Simulation summary

According to r²SCAN, CsOs12Si10Sb2 in P4/mmm has a density of 12.29 g/cm^3, an energy above the lowest-energy combination of other phases of 73 meV per atom, a cohesive energy Ec of 6.28 eV per atom and a total DOS at the Fermi energy of 0.35 per eV per atom.
According to r2SCAN+rVV10, Cs3Sc2Te4 in P-3m1 has a formation energy of -1.3 eV per atom.
At the GGA-PBEsol level, the (001) surface plane of Hf2N2Te in #139 shows a γ_surf of 0.6 J/m².
According to r²SCAN, 6H-BaGeO3 has a density of 6.90 g/cm^3, an energy above the lowest-energy combination of other phases of 120 meV per atom and a cohesive energy Ec of 5.27 eV per atom. Measurements on BaGeO3 (hexagonal) find a density of 4.73 g/cm³.
At the r2SCAN+rVV10 level, NbSe2 in #194 shows a total magnetic moment per atom of 0.0 μB per atom.
At the r2SCAN+U level, BaFeO2 in #131 shows an energy above the lowest-energy combination of other phases of 29 meV per atom.
According to HSE06, tetragonal perovskite TiSnO3 in #99 has a computed band-gap energy of 2.1 eV. Measurements on TiSnO3 (R-3) find a band gap of 1.82 eV (powder, diffuse reflectance).
According to HSEsol, SrPH in P21/m has a computed band-gap energy of 1.3 eV.
According to r²SCAN, Rb2Lu2Ti3O10 in #7 has a modulus of rigidity of 47 GPa and a Young's modulus E of 119 GPa.
According to HSE06, Li2MgHfZrN4 in P2/c has a computed band-gap energy of 2.5 eV.
At the HSE06 level, Pr2ScNbO7 in #74 (remark: 4f levels left out) shows a computed min. direct gap of 4.22 eV.
According to r²SCAN, Na3Al2V3O12 in #230 has a modulus of rigidity of 65 GPa and a Young's modulus E of 163 GPa.
According to r2SCAN+rVV10, the (001) surface of Cd3TeI4 in I-4m2 has a γ_surf of 0.1 J/m².
According to r²SCAN, Fe2Ga in Pnma has a modulus of rigidity of 63 GPa and a Young's modulus E of 166 GPa.
According to r2SCAN+rVV10, SrPdO3 in #62 has a density of 6.02 g/cm^3, an energy above the lowest-energy combination of other phases of -16 meV per atom and a cohesive energy Ec of 4.68 eV per atom.
At the HSE06 level, CaAlCrO4 in #62 shows a computed min. direct gap of 5.07 eV.
At the r²SCAN level, Ga6Al10B in #160 shows a total magnetic moment per atom of 0.0 μB per atom.
According to r2SCANh, PbBi7PdGa15O36 in #1 has a computed energy gap including spin-orbit interaction of 2.59 eV, a density of 7.28 g/cm^3 and an energy above the lowest-energy combination of other phases of 8 meV per atom.
At the r²SCAN level, LuScPd in #141 shows a formation energy of -0.7 eV per atom.
According to HSE06, RbGeON in Ima2 has a total magnetic moment per atom of 0.0 μB per atom.
At the r²SCAN level, LaIr5 in #191 shows a density of 17.11 g/cm^3, an energy above the lowest-energy combination of other phases of 79 meV per atom, a cohesive energy Ec of 6.88 eV per atom and a total DOS at the Fermi energy of 1.24 per eV per atom.
At the r²SCAN level, Ba24Zr3TcO31F in #99 shows a bulk elastic modulus of 74 GPa.
According to r²SCAN, the (110) surface plane of Y2Cu8InSn in #115 has a γ_surf of 1.3 J/m².
According to r²SCAN, YFeB4 in #55 has a formation energy of -0.6 eV per atom.